crystal  space group  case  functional  remark  result  experiment
antiperovskite Ca3SnO  -  +2.4% [001]/[110] shear strain  SevenNet-l3i5 (machine-learned potential)  -  energy relative to the unstrained structure 1.456 meV per atom; shear component of the stress tensor 0.854 GPa  -
orthorhombic Ge3Si  Pmn21  uniaxially strained by +1.5% along [001]  GFN1-xTB (tight binding)  -  average volume per atom 23.9 Å3/atom  -
trigonal YScInN3  P3m1  -  PBE  -  CBM effective mass 0.48 mₑ  -
tetragonal GaBP2  P-4m2  constrained to the AlBP2 lattice  PBE  doubtful  ε∞ (isotropic average) 10.90  -
trigonal Sn4SiGe3  P3m1  +2.4% [0001]/[11-20] shear strain  PBE  -  average DOS within approximately ±0.2 eV of the Fermi level 0.037 states/eV per atom; energy relative to the unstrained structure 1.378 meV per atom; shear component of the stress tensor 0.629 GPa  -
Sr3MnV2O9  P1  -  PBE+U  -  unit-cell edge length a 5.573 Å; b-axis length 5.609 Å; c lattice constant 7.758 Å  -
hexagonal HfC  P63/mmc  -  PBE  -  average volume per atom 15.0 Å3/atom  -
trigonal HfSnS4  P-3m1  +0.8% (0001) biaxial strain  GW (G0W0 from PBE)  -  theoretical bandgap 1.81 eV  -
Ta5Nb5N12  P321  on the lattice of Ta5V5N12  HSE06  -  theoretical bandgap 0.00 eV  -
orthorhombic Co3PdB2  Fmm2  spin-polarized, FM  RPBE  -  average DOS within approximately ±0.4 eV of the Fermi level 1.033 states/eV per atom; spin polarisation of the electronic states near the Fermi level -53.39 %; maximum spin magnetic moment on a single atom 1.015 μ_B  -
monoclinic Na4FeO3  Cc  +2% strain along [001], no Poisson relaxation  r2SCAN  -  mean NN distance 2.082 Å; shortest Fe nearest-neighbour distance 1.860 Å; longest Fe bond length in the first coordination shell 1.883 Å  -
cubic RbTl2CrF6  Fm-3m  -  PBE+U  -  maximum spin magnetic moment on a single atom 2.910 μ_B  -
B1 NaCl  -  -  PBE  -  ε∞ (isotropic average) 2.480; orientationally averaged refractive index in the long-wavelength limit 1.575; ne − no 0.000  electronic permittivity = 2.25 (cubic), refractive index = 1.544 (rocksalt, white light)
trigonal Cs3BiSbCl9  P3m1  -  PBEsol  -  reciprocal of the direction-averaged inverse hole effective mass 1.343 mₑ  -
Ba2ZrNbO6  Fm-3m  -  SCAN  -  average volume per atom 14.4 Å3/atom  -
cubic LiZnN  P-43m  -  PET-OMat-S (machine-learned potential)  -  VRH shear modulus G 63.53 GPa; modulus of elasticity (Hill average) 157.0 GPa; ω_max(Γ) of the simulation cell 517.5 cm⁻¹; relative energy vs. F-43m ordering 71.19 meV per atom  -
Mg2CdZnO4  P4mm  -  HSE06@PBE  -  theoretical bandgap 1.77 eV  -
hexagonal KSn2AsBr2  P-6m2  -  SevenNet-l3i5 (machine-learned potential)  -  incompressibility 24 GPa  -
SnS  -  two-dimensional (2D) nanosheet  HSE06@PBE  -  theoretical smallest direct gap 2.091 eV  -
monoclinic SnPbSeTe  Pm  -  HSE06  -  theoretical bandgap 0.21 eV  -
orthorhombic AgCuCd  Imma  +1.5% strain along [001], no Poisson relaxation  PBEsol  -  average DOS within approximately ±0.2 eV of the Fermi level 0.348 states/eV per atom; energy relative to the unstrained structure 1.346 meV per atom; uniaxial stress σ (positive in tension) 1.851 GPa  -
monoclinic ZrPtS4  P2/m  +1.6% (100) biaxial strain  PBE+D3(BJ)  -  energy relative to the unstrained structure 4.219 meV per atom; mean in-plane stress σ∥ (positive = tensile) 2.169 GPa  -
Cd2PI  P3m1  -2.4% biaxial strain in the (0001) plane, other dimensions held  rSCAN  -  theoretical smallest direct gap 0.205 eV  -
rhombohedral Li2TaNbO6  R3  uniaxially strained by -4.5% along [11-20]  HSE06  -  theoretical smallest direct gap 4.928 eV  -
MoSSe  -  two-dimensional (2D) nanosheet, +2% in-plane biaxial strain  PBEsol  doubtful  electron affinity χ 4.08 eV  -
hexagonal HfSeTe  P63mc  -  LDA  -  average volume per atom 25.9 Å3/atom  -
hexagonal SnO2  P6222  -  PBEsol  -  theoretical smallest direct gap 2.158 eV  SnO2 (P42/mnm): band gap = 3.47 eV (298 K)
monoclinic W3HfSi5  Cm  -  TPSS  -  theoretical bandgap 0.00 eV  -
orthorhombic HfTiCSi  Pmn21  -1.2% (001) biaxial strain  SCAN  -  average volume per atom 13.8 Å3/atom  -
In4Te2SeS  -  sheet, -0.75% uniaxial strain along a shortest lattice vector  PBE  -  energy relative to the unstrained structure 0.455 meV per atom; uniaxial stress as force per unit width (positive for tension) -0.340 N/m  -
perovskite KTaO3  -  -3.6% (001) biaxial strain  PBEsol  without LO-TO splitting  ω_max(Γ) 688 cm⁻¹  unstrained KTaO3 (Pm-3m): highest zone-centre phonon = 546 cm⁻¹ (single crystal, 300 K, hyper-Raman scattering)
FeCoNi2B4  Pmm2  +4.5% shear strain between [100] and [010]  PBE  -  magnetic moment 0.16 μB/atom  -